DFT results

magnesium titanium oxide (Mg₂TiO₄) in P4₁22, (1 1 0) facet; r2SCAN meta-GGA; specific surface energy: 1.2 J/m2
Ca₂B₆O₁₁(1 0 0) surface in P2₁/c; r2SCAN meta-GGA; specific surface energy: 0.8 J/m2
beta-Y2Si2O7 in C2/m; PBE0; atomic volume: 13 Å^3/atom [experimental value: volume = 12.92 Å³/atom (280 K, diffraction)]
Y-Sn compound Y₅Sn₄ in Cmce; r2SCAN meta-GGA; net magnetic moment μ: 0.0 Bohr magnetons per atom
spinel In₂ZnO₄, gap: own, wavelength: 589, thickness: 500; r2SCAN+rVV10 with independent particles and r2SCAN+rVV10's gap, where absorption reaches 1 per μm (remark: 0.48 eV above the gap); optical absorption edge taken at α = 1 μm⁻¹: 2.40 eV
cobalt nickel silicide (CoNiSi₄) in R-3m; r2SCAN, quasi-harmonic to first order; mean linear thermal expansion coefficient at 300 K from r2SCAN: 8.4 10⁻⁶/K; average linear thermal expansion coefficient from 300 to 1000 K calculated with r2SCAN: 9.54 10⁻⁶/K; mode-averaged Grüneisen parameter at 300 K calculated with the r²SCAN functional: 1.68; αV BT (300 K, r²SCAN): 4.60 MPa/K
potassium copper tantalum selenide (K₂CuTaSe₄) in Fddd; r2SCAN meta-GGA; net magnetic moment μ: 0.0 Bohr magnetons per atom
layered perovskite Nb₂Sr₂O₇ in Cmc2₁; HSE06 hybrid DFT; calculated minimum direct band gap: 4.41 eV; crystal density: 5.15 g cm⁻³; energy relative to competing phases: -18 meV atom⁻¹ [experimental value: band gap = 4.0 eV (layered perovskite), density = 5.206 g/cm³ (from XRD lattice parameters)]
LaPtAl3 in I4mm; r2SCAN meta-GGA; formation energy per atom: -0.9 eV atom⁻¹
tungsten silicide (WSi) in P4/nmm, start: PBEsol; G0W0 from PBEsol; τe at 2 eV (G₀W₀, PBEsol starting point): 13.1 fs; electron IMFP at 2 eV from PBEsol-based G0W0: 6.4 nm; PBEsol+G0W0 quasiparticle lifetime of holes 2 eV below the Fermi level: 15.0 fs; hole λ_inel (2 eV, G₀W₀ on PBEsol): 5.2 nm; electron IMFP at 5 eV from PBEsol-based G0W0: 2.1 nm
B2 CdSr(2 1 0) surface; r2SCAN meta-GGA; work function: 2.8 eV
potassium copper hafnium selenide (KCuHfSe₃) in Cmcm; r2SCAN meta-GGA; K0: 38 GPa
barium zinc arsenide (Ba₂ZnAs₂) in Ibam; r2SCAN+rVV10; net magnetic moment μ: 0.0 Bohr magnetons per atom
BaAg2Sn2 in I4/mmm, (103) surface; r2SCAN+rVV10; work function: 3.7 eV
lutetium aluminum oxide (Lu₃AlO₆) in R-3; G0W0 from r2SCAN, with spin-orbit coupling where it matters, averaged at 300 K, over all directions; avg. mh* at the G0W0 level: 2.70 m0
zinc manganese chloride (ZnMnCl₄) in P2₁/c; r2SCAN+U+rVV10; atomic volume: 23 Å^3/atom
D023 Al₃Hf; Eliashberg theory (on r2SCAN's linear response, with PBEsol's spin-orbit correction); electronic heat capacity coefficient calculated with r2SCAN, after any correction for spin-orbit interaction: 3.01 mJ/(mol K²); anisotropic Eliashberg Tc (r2SCAN, with any spin-orbit correction): 0.0 K; r2SCAN e-ph coupling parameter λ (incl. SOC correction, if any): 0.23; r2SCAN superconducting transition temperature from isotropic Eliashberg theory including any spin-orbit correction: 0.0 K; λep⟨(ħω)²⟩: 176 meV²; ω_log (r2SCAN, with any SOC correction): 23.0 meV
ScPt2Si in Cmcm; r2SCAN with the coupling to phonons; linear specific heat coefficient at the r2SCAN level: 3.00 mJ/(mol K²)
yttrium aluminum nitride (Y₄AlN₃) in P6₃/mmc; r2SCAN, with independent particles; optical constant k of the film at 365 nm: 1.20; thin-film refractive index (n) at λ = 365 nm: 2.13
barium zirconium oxide (Ba₄Zr₃O₁₀) in I4/mmm, (0 0 1) facet; r2SCAN+rVV10; ionization potential: 4.2 eV
strontium aluminum oxide (Sr₃Al₂O₆) in R-3; HSE06 hybrid DFT; calculated minimum direct band gap: 4.96 eV; calculated band-gap energy (incl. SOC): 4.93 eV; crystal density: 4.06 g cm⁻³; energy relative to competing phases: 28 meV atom⁻¹ [experimental value: Sr3Al2O6 (Pa-3): band gap = 6.3 eV]
Os2AuBe3 in P4/mmm; r2SCAN, from the Fermi surface; ⟨ħω_p⟩: 6.70 eV
ordered Cd₀.₂₅Zn₀.₇₅S in I-42m, temperature: 300; Boltzmann equation in r2SCAN; isotropic average of the lattice thermal conductivity at 300 K at the r2SCAN level: 14.0 W m-1 K-1; minimum over directions of the lattice thermal conductivity κl at 300 K from r2SCAN Boltzmann transport: 13.25 W m-1 K-1; r2SCAN Boltzmann-transport lattice thermal conductivity anisotropy (highest/lowest direction) at 300 K: 1.09; average frequency-normalised phonon linewidth at 300 K (Boltzmann transport, r2SCAN): 1.49 %; fraction of the phonon thermal conductivity carried by interband tunneling at 300 K (r2SCAN BTE): 0.92 %
Mo₂Mn₂NaO₁₀H₃ in C2/m; r2SCAN+U; calculated minimum direct band gap: 2.55 eV; calculated band-gap energy (incl. SOC): 2.54 eV